Computed values

Task: estimate the PW91 result for lithium metathioborate (space group R3m, rhombohedral) (pressure: 2 GPa).
Answer: atomic volume 15 Å^3/atom

In experiments on Co (Fm-3m), the volume is 11.13 Å³/atom (291 K, diffraction).
Q: What does DFT (PBE) give for Co (space group Fm-3m)?
A: The atomic volume is 11 Å^3/atom.

Task: estimate the MACE-MPA-0 (machine-learned potential) result for ordered ScIn0.5Ga0.5O3 (space group R3, rhombohedral) (R3-type order, 100% pairs of dissimilar atoms).
Answer: atomic volume 12 Å^3/atom

Q: What does SCAN give for Cr3GaO (space group Pm-3m, cubic)?
A: The atomic volume is 11 Å^3/atom.

Q: What does DFT (PBEsol) give for NbW (space group Cmmm, orthorhombic) (-0.75% uniaxial strain parallel to [010])?
A: The atomic volume is 16 Å^3/atom.

Task: estimate the DFT (PBEsol) result for Pt2AuAg (space group P2/m) (-1.5% biaxial strain in the (001) plane).
Answer: atomic volume 16 Å^3/atom

Task: estimate the Stillinger-Weber (force field) result for ordered ZnS0.2Se0.8 (space group R3m, rhombohedral) (under biaxial strain of +0.5% in the (0001) plane).
Answer: atomic volume 22 Å^3/atom

Task: estimate the PET-OMat-S (machine-learned potential) result for NiZn4 (space group I4/mmm).
Answer: atomic volume 17 Å^3/atom

Q: What does SevenNet-l3i5 (machine-learned potential) give for Zr2NO (space group R-3m) (at 10 GPa)?
A: The atomic volume is 12 Å^3/atom.

Task: estimate the PBE+D3(BJ) result for ordered In0.75Ga0.25Te0.5Se0.5 (space group P3m1, trigonal) (+0.8% uniaxial strain parallel to [11-20]).
Answer: atomic volume 31 Å^3/atom

Q: What does PET-MAD-S 1.6+D3(BJ) (machine-learned potential) give for HfOS (space group P213) (-0.75% biaxial strain in the (001) plane)?
A: The atomic volume is 15 Å^3/atom.

In the lab, unstrained SrIn2P2 (P63/mmc) shows a volume of 25.86 Å³/atom (90 K, diffraction).
Q: What does DFT (PBEsol) give for SrIn2P2 (space group P63/mmc, hexagonal) (-1.5% uniaxial strain parallel to [0001])?
A: The atomic volume is 26 Å^3/atom.

Task: estimate the PET-MAD-S 1.6 (machine-learned potential) result for Ge2TiSnO6 (space group I4mm, tetragonal) (pressure: 6 GPa).
Answer: atomic volume 12 Å^3/atom

When Mo (Im-3m) is measured, the volume is 15.59 Å³/atom (diffraction).
Q: What does AM05 give for molybdenum?
A: The atomic volume is 15 Å^3/atom.

As measured, Li2CO3 (C2/c) has a volume of 9.88 Å³/atom (diffraction).
Q: What does DFT (PBE) give for Li2CO3 (space group P63/m)?
A: The atomic volume is 9 Å^3/atom.

As measured, MgSiO3 (Pbca) has a volume of 10.40 Å³/atom (diffraction).
Task: estimate the SevenNet-0 (machine-learned potential) result for magnesium metasilicate (space group Imm2, orthorhombic).
Answer: atomic volume 9 Å^3/atom